Computed values

| compound | symmetry | case | functional | remark | result | lab value |
|---|---|---|---|---|---|---|
| TiSn3O8 | C222 | - | PBEsol | - | average lattice thermal conductivity at 300 K 12.52 W m-1 K-1; average κL at 300 K (isotopically pure) 12.69 W m-1 K-1 | - |
| In3NP2 | P6_3mc | - | PBEsol | without LO-TO splitting | ω_max(Γ) 502 cm⁻¹ | - |
| Ba2La2TeS3 | Cm | - | PBEsol | - | longitudinal wave velocity of the polycrystalline aggregate 4.276 km s⁻¹; transverse wave speed cT in a polycrystalline solid 2.394 km s⁻¹; Debye temperature from elastic constants 256.6 K | - |
| delta-tungsten mononitride | - | +2.25% shear strain between [0001] and [1-100] | HISS | - | theoretical band gap 0.00 eV | - |
| Cs5AgCl4 | I4/mmm | - | PET-MAD-S 1.6 (machine-learned potential) | without LO-TO splitting | ω_max(Γ) 140 cm⁻¹ | - |
| Ca5Mg | P4/mmm | - | HSEsol | - | average volume per atom 38.8 Å³ per atom | - |
| Cd5ZnSeS3Te2 | Cm | -2% biaxial strain in the (010) plane | HSE06 | without LO-TO splitting | ω_max(Γ) 299 cm⁻¹ | - |
| BaMg2Au2 | I4/mmm | - | PBEsol | - | heat of formation -0.60 eV per atom | - |
| ordered SrTi0.5Zr0.5O3 | C2/m | - | HISS | - | theoretical band gap 5.00 eV | - |
| TiTaMoRh | F-43m | - | r2SCAN | - | a 6.299 Å; ρ_calc 11.37 g/cm^3; mean distance to the closest neighbouring atom 2.727 Å | - |
| HfZr2TaN4 | P3m1 | - | LDA | - | electronic DOS in a window of about ±0.2 eV centered on the Fermi energy 0.337 states/eV per atom | - |
| Cs2TeO4 | I4/mmm | - | mBEEF | - | average volume per atom 19.1 Å³ per atom | - |
| Zn2HfO4 | C2/m | - | r2SCAN | - | min. optical phonon freq. at Γ (imag. as negative) 83.76 cm⁻¹ | - |
| Cs2OsO2F4 | C2/m | - | PBEsol | - | theoretical smallest valence-to-conduction band gap at the same k-point 1.180 eV | - |
| scheelite-type PWO | - | - | HSE06 | - | average volume per atom 15.3 Å³ per atom | volume 14.99 Å³/atom (290 K, diffraction) |
| BaSrAuSb | F-43m | - | HSE06 | - | min. optical phonon freq. at Γ (imag. as negative) 42.92 cm⁻¹ | - |